Crystal; Space group; System; lab value; Method; Remark; Calculated band gap [eV]
CoNiGeSi; P2_1; [100] axis strained uniaxially by +2.4%; -; LDA; -; 0.00
InGa2N3; Cm; -3% (001) biaxial strain; -; HSE06@PBE; -; 1.92
NbRu3Al2; P-3m1; -; -; PBE+SOC; -; 0.00
GaBO2S; Ima2; under +2.4% shear between [010] and [001]; -; PBEsol; -; 1.59
Sr2TiSnO6; Amm2; on the lattice of Ba2TiSnO6; -; r2SCAN; -; 2.80
TaV3O8; Amm2; [010] axis strained uniaxially by -1%; -; PBEsol; -; 0.00
BaSrHf2O6; Fm-3m; +0.5% biaxial strain in the (111) plane; -; PBEsol; -; 3.45
BaSnHf2O6; P4/mmm; -; -; HSE06@PBE; -; 3.91
GaN; -; -; band gap 3.5 eV (wurtzite, 300 K); PBE; -; 1.95
cubic PbHfO3; Pm-3m; -; PbHfO3 (perovskite, Pbam): band gap 3.4 eV (optical measurement); mBJ; -; 3.51
ZnWO4; F-43m; -; -; PBE0@PBE; -; 7.46
Bi6Te5Se; P3m1; [1-100] axis strained uniaxially by -1%; -; PW91; doubtful: the gap is so narrow that the bands may be crossed or inverted; 0.11
Cu3In2AlO6; P-3m1; -; -; HSEsol; -; 1.84
Ag2Na2Cl3Br; Pmm2; +2.4% (001) biaxial strain; -; r2SCAN; -; 2.70
SnGe2O6; C2/c; +0.5% (001) biaxial strain; -; HSE06@PBE; -; 4.03
Li5ClBr4; I4/mmm; -; -; HSE06; -; 6.30